First-principles data

| Formula | Symmetry | Case | experiment | Method | Remark | Result |
|---|---|---|---|---|---|---|
| B4P2AsSb | Pmm2, #25 | external pressure of 20 GPa | - | r2SCAN meta-GGA | - | distance from P to its farthest first-shell neighbor 1.942 Å; (V − V0)/V0 -10.63 % |
| MgZnO2 | P-3m1 | at 20 GPa | MgZnO2 (alloy, P63mc): band gap 4.5 eV (film) | vdW-DF-cx | - | theoretical lowest direct band-gap energy E_dir 2.523 eV |
| SrMg2H6 | P4/mmm, #123 | - | - | AFQMC | - | cohesive energy 2.513 eV per atom |
| RaMg2TeS2 | Immm, #71 | - | - | DFT-LDA | doubtful: it includes the strain energy of another functional's geometry | formation enthalpy -1.49 eV per atom |
| Au3Si | I4/mcm | on the lattice of Ir3Si | - | MS-PBEl | - | density of states N(E) averaged over approximately EF ± 0.2 eV 0.344 states/eV per atom |
| vacancy-ordered double perovskite rubidium hexachlorotitanate | Fm-3m, #225 | - | volume 27.13 Å³/atom (diffraction) | r2SCAN meta-GGA | - | V/N 27.6 A^3/atom |
| Cu2CdSiSe2Te2 | C2 | - | - | r2SCAN meta-GGA | doubtful | ε∞ (isotropic average) 9.678; long-wavelength index of refraction (isotropic average) 3.111 |
| NbRhCu4 | F-43m, #216 | external pressure of 6 GPa | - | HSE06 hybrid DFT | - | density of states N(E) averaged over approximately EF ± 0.2 eV 0.149 states/eV per atom |
| Ga6PAs5 | P3m1, #156 | - | - | PET-MAD-S 1.6+D3(BJ) (machine-learned potential) | - | elastic modulus C44 34.82 GPa; Poisson's ratio (Hill) 0.243; HV (empirical estimate) 6.432 GPa; longitudinal acoustic velocity (polycrystalline average) 4.922 km/s; vt (polycrystal) 2.869 km/s; Debye temperature from elastic wave velocities 338.0 K |
| Nb2Tl | I4/mmm, #139 | - | - | optB88-vdW | - | formation enthalpy 0.23 eV per atom |
| W4Se5Te3 | P3m1, #156 | +1% [1-100] uniaxial strain | - | rVV10 | without LO-TO splitting | top zone-centre optical mode 279 1/cm |
| Mo2IrSi3 | P4/mmm, #123 | ε_biax = +3% in the (110) plane, all other strains zero | - | HSE03 | - | theoretical band-gap energy 0.00 eV |